[PBEsol] CuAgGa2Se2Te2 (space group P1), on the lattice of CuAgAl2Se2Te2 (remark: without LO-TO splitting): top zone-centre optical mode = 234 cm^-1
[r2SCAN+D3(BJ)-ATM] RaTiO3 (space group Pm-3m, #221): lowest zone-centre optic mode frequency (negative when imaginary) = -293.0 cm^-1, orientationally averaged electronic relative permittivity εr,∞ = 6.214, zero-frequency electronic refractive index (directional average) = 2.493, refractive index difference ne − no = 0.000
[HSE06] Si6GeCSn4 (space group C2, #5), biaxial ε∥ = +1.2%, (001) plane: average volume per atom = 22.9 Å^3/atom
[r²SCAN] LaCoSi2 (space group Cmcm, #63): magnetization M = 0.18 μB per atom
[r²SCAN] Ba2HgO2Br2 (space group C2/m, #12): average volume per atom = 26.6 Å^3/atom
[PBEsol] Na2Mg2SbAs (space group P4/nmm, #129), periodic 2/2 multilayer: bulk elastic modulus = 32 GPa
[PBEsol] NiPd2Zn (space group Fm-3m, #225): lowest zone-centre optic mode frequency (negative when imaginary) = 156.5 cm^-1
[r2SCAN0] YPtSb (space group F-43m, #216): computed direct band gap = 1.564 eV; vs lab value: band gap 0.16 eV (high-temperature resistivity)
[PET-MAD-S 1.6 (machine-learned potential)] Ba6Cu2AuBi3 (space group Immm, #71): lowest zone-centre optic mode frequency (negative when imaginary) = 22.11 cm^-1
[rVV10] Hg4SiGe3Te4 (space group P3m1, #156): polycrystalline shear wave velocity = 1.187 km s⁻¹, θD from the mean sound velocity = 127.6 K
[RPA@r2SCAN] RbKBr2 (space group R-3m): formation energy from the elements = -2.09 eV atom⁻¹
[PBEsol] Ba2PdO4 (space group Cmmm, #65): Voigt–Reuss–Hill shear modulus = 34.86 GPa, E_VRH = 92.18 GPa, Voigt-Reuss-Hill Poisson ratio ν_VRH = 0.322, longitudinal acoustic velocity (polycrystalline average) = 4.883 km s⁻¹, polycrystalline shear wave velocity = 2.502 km s⁻¹, θD from the mean sound velocity = 312.9 K
[SCAN] ZnAs2 (space group I4122, #98): computed direct band gap = 0.984 eV; vs lab value: ZnAs2 (monoclinic, P21/c): band gap 1.05 eV (exciton optical spectroscopy)
[SevenNet-l3i5 (machine-learned potential)] Ba2O8I3Br (space group C2, #5): average volume per atom = 23.3 Å^3/atom
[r²SCAN] Sc2SbSe (space group P4/mmm, #123): average volume per atom = 23.1 Å^3/atom
[HSE06] YNbS4 (space group P2/c, #13): ρ = 3.968 g/cm3, average nearest-neighbor distance = 2.442 Å, a-axis lattice constant = 6.236 Å, length of lattice vector b = 6.601 Å, c lattice constant = 6.486 Å, β angle of the conventional unit cell = 103.6 degrees
[PBEsol] MgLa2SiO6 (space group C2/m, #12): orientationally averaged effective hole mass (harmonic average) = 1.674 m0, Voigt–Reuss–Hill shear modulus = 52.50 GPa, E_VRH = 143.3 GPa, Voigt-Reuss-Hill Poisson ratio ν_VRH = 0.364, longitudinal acoustic velocity (polycrystalline average) = 6.169 km s⁻¹
[HISS] La2RuGaSb (space group P4/mmm, #123): computed energy gap = 0.00 eV
[PBEsol] CSi5 (space group Imm2, #44): formation energy from the elements = 0.12 eV atom⁻¹
[r²SCAN] Sr2MnO3 (space group C2/m): magnetization M = 0.57 μB per atom
[HSE06] SrSF6 (space group C2/m, #12): computed direct band gap = 5.362 eV
[TM] Sc2InC (space group R-3m): average volume per atom = 18.2 Å^3/atom
[HSE06] Ba4SeS2Te (space group Pmmm, #47): lowest zone-centre optic mode frequency (negative when imaginary) = 39.82 cm^-1
[PBEsol] SnGe6C (space group Pm): average volume per atom = 20.8 Å^3/atom
[HSE06] Cu2Ga2Se2TeS (space group C2): average volume per atom = 22.6 Å^3/atom
[rVV10] GaClBrI (space group P21/m, #11): formation energy from the elements = -0.97 eV atom⁻¹
[HSE06] Cu2MnSbS4 (space group I-42m): formation energy from the elements = -0.46 eV atom⁻¹
[HSE06] RbICl2 (space group R-3m, #166): computed energy gap = 3.34 eV
[RPA@r2SCAN] LiAgSe (space group F-43m, #216): formation energy from the elements = -0.75 eV atom⁻¹
[PBEsol] TiTe (space group P-6m2, #187): θD from the mean sound velocity = 370.4 K
[r²SCAN] YSi2TaO8 (space group I-4, #82) (remark: without LO-TO splitting): top zone-centre optical mode = 881 cm^-1
[BLYP] PtZn2Al (space group P63/mmc, #194): average volume per atom = 16.9 Å^3/atom